DFT results

When HfVMoC2 (R3m) (using the TiVMoC2 cell parameters) is calculated with LDA, the density of states within about 0.2 eV of the Fermi level is 0.328 states/eV per atom.
We ran LDA on Ti4Al2CN (P-3m1) and found that its density of states within about 0.2 eV of the Fermi level is 0.451 states/eV per atom.
When B2 AuZn (Pm-3m) (-0.5% uniaxial strain along [111]) is calculated with PBE, the density of states within about 0.2 eV of the Fermi level is 0.236 states/eV per atom, the mean Fermi velocity is 15.42 10⁵ m/s, the Drude plasma energy (mean over directions) is 9.452 eV, the Drude plasma energy (in the basal plane) is 9.408 eV, the Drude plasma energy (along c) is 9.538 eV and the resistivity times mean free path, ρλ (mean over directions) is 8.377 10⁻¹⁶ Ω m².
When NbZrRuC (P-6m2) (using the NbMoRuC cell parameters) is calculated with PBEsol, the density of states within about 0.2 eV of the Fermi level is 0.533 states/eV per atom.
We ran LDA on WC-type MoP and found that its density of states within about 0.2 eV of the Fermi level is 0.378 states/eV per atom, its mean Fermi velocity is 6.369 10⁵ m/s, its Drude plasma energy (mean over directions) is 5.606 eV, its Drude plasma energy (in the basal plane) is 5.308 eV, its Drude plasma energy (along c) is 6.160 eV and its resistivity times mean free path, ρλ (mean over directions) is 10.97 10⁻¹⁶ Ω m².
We ran PBEsol on RuCuTi2 (P4/mmm) (using the RuCuAl2 cell parameters) and found that its density of states within about 0.2 eV of the Fermi level is 0.865 states/eV per atom, its mean Fermi velocity is 2.845 10⁵ m/s, its Drude plasma energy (mean over directions) is 4.431 eV, its Drude plasma energy (in the basal plane) is 4.147 eV, its Drude plasma energy (along c) is 4.950 eV and its resistivity times mean free path, ρλ (mean over directions) is 8.832 10⁻¹⁶ Ω m².
When Lu (P63/mmc) is calculated with r²SCAN, the density of states within about 0.2 eV of the Fermi level is 1.555 states/eV per atom and the mean Fermi velocity is 3.215 10⁵ m/s.
We ran WC on WVC (I-4m2) and found that its density of states within about 0.2 eV of the Fermi level is 0.658 states/eV per atom.
When Rh3Ag (P4/mmm) is calculated with PBEsol, the density of states within about 0.2 eV of the Fermi level is 1.010 states/eV per atom, the mean Fermi velocity is 4.011 10⁵ m/s, the shear modulus (Hill average) is 108.2 GPa, the Young's modulus (Hill average) is 279.6 GPa, the elastic constant C11 is 418.6 GPa and the elastic constant C12 is 109.8 GPa.
We ran PBEsol on IrAgCu2 (P4/mmm) and found that its density of states within about 0.2 eV of the Fermi level is 0.589 states/eV per atom, its mean Fermi velocity is 5.025 10⁵ m/s, its elastic constant C11 is 346.5 GPa, its elastic constant C12 is 56.43 GPa, its elastic constant C13 is 182.7 GPa and its elastic constant C33 is 282.5 GPa.
When ε-TiH2 (I4/mmm) is calculated with PBEsol, the density of states within about 0.2 eV of the Fermi level is 0.379 states/eV per atom, the mean Fermi velocity is 2.498 10⁵ m/s, the shear modulus (Hill average) is 25.68 GPa, the Young's modulus (Hill average) is 72.92 GPa, the elastic constant C11 is 235.2 GPa and the elastic constant C12 is 111.8 GPa.
We ran r²SCAN on VRuSi (F-43m) (on the lattice of VCoSi) and found that its density of states within about 0.2 eV of the Fermi level is 1.213 states/eV per atom and its mean Fermi velocity is 2.894 10⁵ m/s.
We ran r²SCAN on VNb2CN2 (I4/mmm) and found that its density of states within about 0.2 eV of the Fermi level is 0.486 states/eV per atom, its Drude plasma energy (mean over directions) is 6.967 eV, its Drude plasma energy (in the basal plane) is 8.438 eV, its Drude plasma energy (along c) is 1.789 eV, its resistivity times mean free path, ρλ (mean over directions) is 6.885 10⁻¹⁶ Ω m² and its resistivity times mean free path, ρλ (in the basal plane) is 4.711 10⁻¹⁶ Ω m².
We ran LDA on SbAl3As4 (P-43m) and found that its density of states within about 0.2 eV of the Fermi level is 0.261 states/eV per atom.
When L12 ScPt3 is calculated with PBE, the density of states within about 0.2 eV of the Fermi level is 0.697 states/eV per atom and the mean Fermi velocity is 3.804 10⁵ m/s.
When NaAlSi (P4/nmm) (under 6 GPa) is calculated with r2SCAN+rVV10, the density of states within about 0.2 eV of the Fermi level is 0.088 states/eV per atom.
We ran PBE on TiNbCN (P4/mmm) and found that its density of states within about 0.2 eV of the Fermi level is 0.377 states/eV per atom and its mean Fermi velocity is 7.310 10⁵ m/s.
We ran PBE on SrPd2Ge2 (I4/mmm) and found that its density of states within about 0.2 eV of the Fermi level is 0.556 states/eV per atom.
We ran PBEsol on CuAl2-type AgIn2 (ε_biax = +1% in the (001) plane) and found that its density of states within about 0.2 eV of the Fermi level is 0.404 states/eV per atom, its Drude plasma energy (mean over directions) is 8.076 eV, its Drude plasma energy (in the basal plane) is 8.142 eV, its Drude plasma energy (along c) is 7.941 eV, its resistivity times mean free path, ρλ (mean over directions) is 9.520 10⁻¹⁶ Ω m² and its resistivity times mean free path, ρλ (in the basal plane) is 9.547 10⁻¹⁶ Ω m².
We ran PBEsol on NiCuAl (P3m1) and found that its density of states within about 0.2 eV of the Fermi level is 0.536 states/eV per atom, its mean Fermi velocity is 4.858 10⁵ m/s, its shear modulus (Hill average) is 59.08 GPa, its Young's modulus (Hill average) is 156.9 GPa, its elastic constant C11 is 232.6 GPa and its elastic constant C12 is 109.0 GPa.
When rock-salt ScAs (Fm-3m) is calculated with r²SCAN, the density of states within about 0.2 eV of the Fermi level is 0.107 states/eV per atom.
When Ti2Cd (I4/mmm) is calculated with LAK, the density of states within about 0.2 eV of the Fermi level is 0.486 states/eV per atom and the mean Fermi velocity is 3.043 10⁵ m/s.
We ran optB88-vdW on Nb2ZrC3 (P-3m1) and found that its density of states within about 0.2 eV of the Fermi level is 0.315 states/eV per atom.
We ran rev-vdW-DF2 on ZrW2 (Fd-3m) (+0.5% biaxial strain in the (110) plane) and found that its density of states within about 0.2 eV of the Fermi level is 0.467 states/eV per atom.
We ran LDA on white tin (Sn) (ε_biax = +3% in the (001) plane) and found that its density of states within about 0.2 eV of the Fermi level is 0.503 states/eV per atom and its mean Fermi velocity is 12.55 10⁵ m/s.
When Mg2FeCl6 (Fm-3m) is calculated with r²SCAN, the density of states within about 0.2 eV of the Fermi level is 0.587 states/eV per atom, the spin polarisation near the Fermi level is -84.47 % and the largest spin moment on one atom is 3.773 μB.
When TiP-type ZrAs (P63/mmc) (+2% biaxial strain in the (0001) plane) is calculated with r²SCAN, the density of states within about 0.2 eV of the Fermi level is 0.350 states/eV per atom, the energy relative to the unstrained cell is 9.469 meV/atom and the mean in-plane stress, positive in tension is 3.626 GPa.
We ran LDA on ScNi2 (Fd-3m) and found that its density of states within about 0.2 eV of the Fermi level is 0.670 states/eV per atom.
We ran r2SCAN+SOC on YC2 (P6/mmm) (on the lattice of YB2) and found that its density of states within about 0.2 eV of the Fermi level is 0.416 states/eV per atom, its Drude plasma energy (mean over directions) is 7.515 eV, its Drude plasma energy (in the basal plane) is 8.376 eV, its Drude plasma energy (along c) is 5.395 eV, its resistivity times mean free path, ρλ (mean over directions) is 7.109 10⁻¹⁶ Ω m² and its resistivity times mean free path, ρλ (in the basal plane) is 5.834 10⁻¹⁶ Ω m².
We ran PBE on fcc Ir (Fm-3m) (uniaxial [001] strain of +3.6%, laterally clamped) and found that its density of states within about 0.2 eV of the Fermi level is 1.025 states/eV per atom, its mean Fermi velocity is 7.297 10⁵ m/s, its Drude plasma energy (mean over directions) is 10.07 eV, its Drude plasma energy (in the basal plane) is 10.01 eV, its Drude plasma energy (along c) is 10.18 eV and its resistivity times mean free path, ρλ (mean over directions) is 3.812 10⁻¹⁶ Ω m². Measurements on Ir (Fm-3m) find a product of resistivity and mean free path of 3.8 10⁻¹⁶ Ω m² (film, 295 K, by Fuchs' model, Fuchs-Sondheimer fit of resistivity against thickness).
We ran PBEsol on ZrTi2N3 (P-3m1) and found that its density of states within about 0.2 eV of the Fermi level is 0.354 states/eV per atom, its Drude plasma energy (mean over directions) is 7.088 eV, its Drude plasma energy (in the basal plane) is 6.909 eV, its Drude plasma energy (along c) is 7.434 eV, its resistivity times mean free path, ρλ (mean over directions) is 7.425 10⁻¹⁶ Ω m² and its resistivity times mean free path, ρλ (in the basal plane) is 7.660 10⁻¹⁶ Ω m².
When Ni3AgIn2 (P-6m2) is calculated with PBE, the density of states within about 0.2 eV of the Fermi level is 0.573 states/eV per atom.